We ran r2SCAN+D3(BJ) on orthorhombic SiS2 (Ibam) and found that its volume is 24 Å³/atom. Measurements on SiS2 (Ibam) find a volume of 24.96 Å³/atom (diffraction).
When potassium tantalum fluoride (KTaF₆) (Fm-3m, No. 225) is calculated with HSE06, the crystal density is 2.905 g/cm³, the average nearest-neighbor distance ⟨dNN⟩ is 2.002 Å, the a-axis length is 9.141 Å and the average of the 6 shortest interatomic distances from the K site is 2.663 Å.
When calcium iron oxide (Ca₂FeO₃) (P-3m1, No. 164) is calculated with LDA, the largest local magnetic moment (spin contribution) is 3.529 μ_B.
We ran r2SCAN on TaNb2MoP4 (P3m1) and found that its crystal density is 7.838 g/cm³, its average nearest-neighbor distance ⟨dNN⟩ is 2.509 Å, its a-axis length is 3.305 Å, its cell parameter along the c axis is 13.14 Å and its average of the 6 shortest interatomic distances from the Nb site is 2.535 Å.
We ran r2SCAN on MgNiP (I4/mmm) and found that its (ρλ)_c is 40.84 10⁻¹⁶ Ω m².
When yttrium gallium phosphide (YGaP₂) (P-4m2, No. 115) is calculated with AM05, the volume is 25 Å³/atom.
We ran PBEsol on cesium scandium selenide (CsScSe₂) (C2/c, No. 15) and found that its electron band mass is 1.45 m_e.
We ran HSE06 on Rh2CdPb3 (Fmmm) and found that its calculated band gap is 0.0 eV.
We ran PET-OMAD-S (machine-learned potential) on lanthanum tin phosphide (LaSnP₂) (P4/mmm, No. 123) (remark: doubtful: the cell and its end members may not have kept one structure) and found that its enthalpy of mixing ΔH_mix from the Fm-3m end members SnP and LaP is 89.99 meV per atom.
We ran PET-OMAD-S+D3(BJ) (machine-learned potential) on Ga2SiS (I-42d) and found that its formation energy from the elements is -0.3 eV per atom.
When potassium tantalum niobium oxide (K₂TaNbO₆) (R3, No. 146) is calculated with LDA, the direction-averaged optical dielectric constant is 3.736, the orientationally averaged refractive index in the long-wavelength limit is 1.933 and the Δn (ne − no) is -0.316. In experiments on KTa0.5Nb0.5O3 (alloy), the refractive index is 2.275 (film, at 488 nm).
When Ge₆Se₂Te₃S (C2, No. 5) (at the lattice parameters of Sn₆Se₂Te₃S) is calculated with HSE06, the calculated band gap is 0.9 eV.